Computed values

Task: estimate the r2SCAN+D3(BJ)-ATM result for VSn3 (space group I4/mmm).
Answer: net magnetization 0.78 Bohr magnetons per atom

Task: estimate the DFT-r2SCAN result for L10 CoPt (space group P4/mmm) (+2.4% uniaxial strain along [110]).
Answer: net magnetization 1.23 Bohr magnetons per atom
Experiment gives unstrained CoPt (P4/mmm) a net moment of 1.2 μB/atom.